First-principles data

With GGA-PBEsol, we obtain for Bi (space group No. 62) (P = 2 GPa) an average volume per atom of 31 Å³ per atom. Experimentally, Bi (R-3m) at ambient pressure has a volume of 35.39 Å³/atom (diffraction). With r2SCAN meta-GGA, we obtain for Ga4CdP4Se (space group No. 160) an average volume per atom of 22 Å³ per atom. With PET-MAD-S 1.6+D3(BJ) (machine-learned potential), we obtain for BeCaP2Te3Se3 (space group No. 1) an average volume per atom of 28 Å³ per atom. Calculations on MgSnBi2 (space group I-42d) (at 6 GPa) with mBEEF yield an average volume per atom of 33 Å³ per atom. With MACE-MPA-0 (machine-learned potential), we obtain for Zr2Ti2O (space group No. 123) (under biaxial strain of +0.8% in the (110) plane) an average volume per atom of 17 Å³ per atom. With vdW-DF-cx, we obtain for GaBr2 (space group No. 164) an average volume per atom of 27 Å³ per atom. With r2SCAN meta-GGA, we obtain for Pd6SbTe2 (space group I4mm) (at 5 GPa) an average volume per atom of 18 Å³ per atom. Calculations on RuNiPt6Rh4 (space group No. 2) with r2SCAN meta-GGA (remark: doubtful) yield an average volume per atom of 14 Å³ per atom. With rVV10, we obtain for Zr5Se6Te4 (space group No. 164) an average volume per atom of 28 Å³ per atom. With r2SCAN meta-GGA, we obtain for Pb2SiTeSe3 (space group No. 11) an average volume per atom of 30 Å³ per atom. Calculations on MoRu5 (space group Cmmm) (+2% biaxial strain in the (001) plane) with GGA-PBEsol yield an average volume per atom of 14 Å³ per atom. Calculations on InNi2Gd2 (space group No. 127) with HSE06 hybrid DFT yield an average volume per atom of 20 Å³ per atom. With GGA-PBEsol, we obtain for TiZrSr2N4 (space group No. 99) an average volume per atom of 15 Å³ per atom. With SCAN+rVV10, we obtain for Lu2O (space group No. 164) an average volume per atom of 18 Å³ per atom. Calculations on Ba5Sb2OSe (space group P4/mmm) with MS-B86bl yield an average volume per atom of 38 Å³ per atom. Calculations on CSe2 (space group No. 136) (at 0.5 GPa, starting from the P42/mnm structure) with rVV10 yield an average volume per atom of 28 Å³ per atom. Calculations on Hf4Ru3Zn (space group P4/mmm) with r2SCAN meta-GGA yield an average volume per atom of 17 Å³ per atom. Calculations on Kr (space group No. 229) (P = 2 GPa) with r2SCAN+rVV10 yield an average volume per atom of 35 Å³ per atom. Calculations on Ni2PtCoSi5 (space group No. 44) with r2SCAN meta-GGA yield an average volume per atom of 13 Å³ per atom. With MACE-MPA-0 (machine-learned potential), we obtain for Rh4Cr (space group No. 87) (under biaxial strain of -1% in the (001) plane) an average volume per atom of 14 Å³ per atom. With GGA-PBEsol, we obtain for BiIn5Ag2Ni2 (space group No. 156) (P = 0.5 GPa) an average volume per atom of 20 Å³ per atom. With r2SCAN meta-GGA, we obtain for SnZn4Te4Se (space group No. 8) an average volume per atom of 30 Å³ per atom. Calculations on Ti5Se4 (space group No. 87) with GGA-PBEsol yield an average volume per atom of 18 Å³ per atom. With r2SCAN meta-GGA, we obtain for MoCu2O4 (space group No. 15) an average volume per atom of 14 Å³ per atom.